Computed values

DFT-LDA run on LiK2AlCl6 in Fm-3m, no. 225 finished: energy of formation = -2.00 eV/atom
r2SCAN+D3(BJ) run on MgCd2S2Se in I-4m2, no. 119 (remark: doubtful: it includes the strain energy of another functional's geometry) finished: energy of formation = -1.07 eV/atom
HLE16 run on CuCdGaS3 in Cm, no. 8 finished: calculated band gap = 1.37 eV
PET-OMat-S (machine-learned potential) run on MgTi2O4 in Fd-3m, no. 227, ε_biax = +2% in the (110) plane (remark: without LO-TO splitting) finished: top optical phonon = 604 cm-1
HSE06 hybrid DFT run on Cs2KCo3Se6 in C2/m, no. 12, ε_biax = +1.2% in the (100) plane finished: calculated smallest direct gap = 1.731 eV, energy relative to the unstrained cell = 1.865 meV/atom, mean in-plane stress, positive in tension = 1.069 GPa
r2SCAN+rVV10 run on YNi2SiP in Fmm2 finished: density of states within about 0.4 eV of the Fermi level = 0.463 states/eV per atom
r2SCAN meta-GGA run on tetragonal yttrium niobate in I41/a, no. 88 finished: volume = 12.4 Å³/atom; vs lab value: YNbO4 (C2/c): volume = 12.22 Å³/atom (diffraction)
DFT-LDA run on HfCuAl5 in P4/mmm, no. 123 finished: volume = 15.9 Å³/atom
SG4 run on AgBSSe in I212121, no. 24 (remark: doubtful) finished: hole mass (harmonic mean over directions) = 0.940 m_e
r2SCAN+D3(BJ)-ATM run on aluminium arsenate in P2/c, no. 13 (remark: doubtful: it includes the strain energy of another functional's geometry) finished: energy of formation = -2.18 eV/atom; vs lab value: AlAsO4 (P3121): formation enthalpy = -1431.1 kJ/mol (298.15 K)
WC run on SrCaN4 in C2, no. 5, under uniaxial strain of +2% in the [010] direction, other dimensions fixed finished: calculated band gap = 0.00 eV
WC run on ZrPtAl in P-62m, no. 189 (remark: doubtful: it relaxed to a cell whose proportions differ from the given one's by over 8%; without LO-TO splitting) finished: top optical phonon = 351 cm-1